Calculated properties

| Crystal | Symmetry | Case | Theory | Remark | Result | experimental value |
|---|---|---|---|---|---|---|
| Ti3C2Ge | P63/mmc | -1.6% equibiaxial strain in (0001) | DFT-PBEsol | - | resistivity ρ at 300 K 15.1 micro-ohm cm | unstrained Ti3C2Ge (312 MAX phase, P63/mmc): resistivity 28 μΩ cm (300 K) |
| CuAl2SbSe2 | I-4m2 | - | PET-OMAD-S (machine-learned potential) | - | volume per atom 23.7 Å^3/atom | - |
| YZrPb | P4/nmm | - | DFT-r2SCAN | - | ΔHf -0.59 eV atom⁻¹ | - |
| Ga2Al2AsSb3 | P3m1 | - | DFT-r2SCAN | - | volume per atom 27.7 Å^3/atom | - |
| InGa3P3Sb | P3m1 | - | AM05 | - | isotropic shear modulus μ (Hill approximation) 36.86 GPa; polycrystalline Young's modulus (Hill) 93.02 GPa; second-order elastic constant C11 115.7 GPa; second-order elastic constant C12 45.89 GPa; second-order elastic constant C13 29.70 GPa; second-order elastic constant C33 144.6 GPa | - |
| ZrTa3B4 | Pmm2 | - | DFT-r2SCAN | - | a-axis length 3.170 angstrom; lattice parameter b 3.325 angstrom; c-axis lattice parameter 8.922 angstrom; volumetric mass density 11.96 g/cc; ⟨dNN⟩ 2.151 angstrom | - |
| Sr2CaPbTe4 | P2/m | uniaxial strain ∥ [001]: +0.5% | evGW0@r2SCAN | - | theoretical VBM–CBM gap 3.05 eV | - |
| A15 Mo3Pt | Pm-3n | - | DFT (LDA) | - | density of states within about 0.4 eV of the Fermi energy 0.985 states/eV per atom | - |
| CsVS3 | C2221 | - | DFT-PBEsol | - | ΔHf -1.04 eV atom⁻¹ | - |
| LuGaB2O6 | R-3 | - | WC | - | theoretical VBM–CBM gap 4.78 eV | - |
| TaMo3CN | Cm | - | r2SCAN+SOC | - | theoretical VBM–CBM gap 0.00 eV | - |
| delafossite CuAlO2 | R-3m | +3% biaxial (10-10) strain at constant perpendicular cell length | DFT-r2SCAN | - | εs 9.6 | unstrained CuAlO2 (R-3m): static permittivity 9.3 (single crystal, in the basal plane, infrared reflectance and fringe fit) |
| Rb2MgGeTe4 | I-42m | -0.8% equibiaxial strain in (100) | DFT-r2SCAN | doubtful | one-third of the trace of the high-frequency dielectric tensor 5.753; mean long-wavelength refractive index 2.398 | - |
| Al2GeS | I-42d | - | DFT-PBEsol | - | volume per atom 21.8 Å^3/atom | - |
| Hf2N2O | I4/mmm | - | DFT-HSE06 | - | ΔHf -2.30 eV atom⁻¹ | - |
| TiAg | Pmma | - | DFT-PBEsol | - | theoretical VBM–CBM gap 0.00 eV | - |
| VCo3Al2 | P4/mmm | - | PET-OMat-S (machine-learned potential) | - | volume per atom 11.8 Å^3/atom | - |
| SnHg4Se2Te3 | Cm | - | PET-MAD-S 1.6 (machine-learned potential) | - | volume per atom 30.5 Å^3/atom | - |
| CaYPtGa | Amm2 | - | DFT-HSE06 | - | volume per atom 24.0 Å^3/atom | - |
| wurtzite CdS | P63mc | - | DFT-PBEsol | - | theoretical VBM–CBM gap 1.09 eV | band gap 2.45 eV (wurtzite, direct) |
| Al2Te5 | Cmc21 | +1% biaxial strain in the (001) plane | DFT (LDA) | - | strain-induced change in total energy 1.102 meV per atom; direction-averaged in-plane stress σip (positive for tension) 0.555 GPa | - |
| In2Ga2P3As | R3m | - | DFT-r2SCAN | without LO-TO splitting | highest Γ-point phonon frequency 368 cm^-1 | - |
| Y4RuCu3 | P4/mmm | - | DFT-r2SCAN | - | resistivity ρ at 300 K 22.9 micro-ohm cm | - |
| Mg5TaO6 | C2/m | - | DFT-HSE06 | doubtful: a missing or small moment may come from starting with too little spin, or none | ΔHf -2.23 eV atom⁻¹ | - |
| TiPt2Se5Te | Cm | - | rVV10 | without LO-TO splitting | highest Γ-point phonon frequency 285 cm^-1 | - |
| Mo6B2Ge | P312 | - | HISS | - | theoretical VBM–CBM gap 0.00 eV | - |
| ordered Sn0.5Ge0.25Si0.25 | P-6m2 | - | SevenNet-l3i5 (machine-learned potential) | - | bulk modulus B 53 GPa | - |
| Ge2N2O | Cc | - | MACE-MPA-0 (machine-learned potential) | - | volume per atom 13.6 Å^3/atom | Ge2N2O (Cmc21): volume 13.68 Å³/atom (diffraction) |
| HfAs2O6F2 | P-3m1 | - | DFT-PBEsol | doubtful | hole effective mass (harmonic mean over directions) 2.252 m₀ | - |
| MgSnF6 | Fm-3m | - | PET-MAD-S 1.6 (machine-learned potential) | - | volume per atom 15.3 Å^3/atom | - |
| CsKRb2Mg4Bi4 | I4mm | - | PET-OMat-S (machine-learned potential) | - | ΔHf -0.45 eV atom⁻¹ | - |
| ScCuSe2 | R-3m | - | DFT-HSE06 | - | lowest q = 0 optical phonon frequency ν_opt (minus sign if imaginary) 64.76 cm^-1 | - |